cristobalite-like germanium(IV) selenide in I-42d by r²SCAN -> mean atomic volume 28.0 A^3/atom
wurtzite magnesium telluride by GGA-PBEsol -> mean atomic volume 33.4 A^3/atom [expt.: volume 33.00 Å³/atom (diffraction)]
wurtzite boron monophosphide, at 2 GPa by GFN1-xTB (tight binding) -> mean atomic volume 11.8 A^3/atom [expt.: BP (F-43m) at ambient pressure: volume 11.77 Å³/atom (diffraction)]
table salt (NaCl), at 4 GPa by GGA-PBE -> mean atomic volume 20.3 A^3/atom [expt.: NaCl (Fm-3m) at ambient pressure: volume 22.43 Å³/atom (298 K, diffraction)]
calcia (CaO), at 10 GPa by rigid-ion Morse (force field) -> mean atomic volume 12.7 A^3/atom [expt.: CaO (Fm-3m) at ambient pressure: volume 13.97 Å³/atom (293 K, diffraction)]
B2 MgAu in Pm-3m by GGA-PBE -> mean atomic volume 18.1 A^3/atom [expt.: volume 17.31 Å³/atom (diffraction)]
stishovite (silicon dioxide), -1% uniaxial strain along [110] by non-SCC DFTB (tight binding) -> mean atomic volume 7.4 A^3/atom [expt.: unstrained SiO2 (P42/mnm): volume 7.77 Å³/atom (300 K, diffraction)]
lanthanum oxytelluride (La2O2Te) in I4/mmm, +3% biaxial strain in the (001) plane by PET-OMAD-S (machine-learned potential) -> mean atomic volume 22.2 A^3/atom [expt.: unstrained La2O2Te (I4/mmm): volume 22.13 Å³/atom (diffraction)]
RhPt3 in Pm-3m by GGA-PBEsol -> mean atomic volume 14.6 A^3/atom
6H-carborundum, +1.6% biaxial strain in the (11-20) plane by PET-OMAD-S+D3(BJ) (machine-learned potential) -> mean atomic volume 10.4 A^3/atom [expt.: unstrained SiC (6-layer polytype, P63mc): volume 10.36 Å³/atom (diffraction)]
LiNaO in F-43m by GGA-PBEsol -> mean atomic volume 11.4 A^3/atom
AlB2N3 in I-4m2 by DFT-LDA -> mean atomic volume 7.1 A^3/atom
Ba in Im-3m, at 1.5 GPa by PET-OMat-S (machine-learned potential) -> mean atomic volume 55.3 A^3/atom [expt.: Ba (Im-3m) at ambient pressure: volume 63.44 Å³/atom (300 K, diffraction)]
gray antimony (Sb), -2% biaxial strain in the (10-10) plane by GGA-PBEsol -> mean atomic volume 29.1 A^3/atom [expt.: unstrained Sb (R-3m): volume 30.14 Å³/atom (diffraction)]
LiZr in Pm-3m by r²SCAN -> mean atomic volume 19.0 A^3/atom
ordered Ta0.5Nb0.5W in F-43m by r²SCAN -> mean atomic volume 16.8 A^3/atom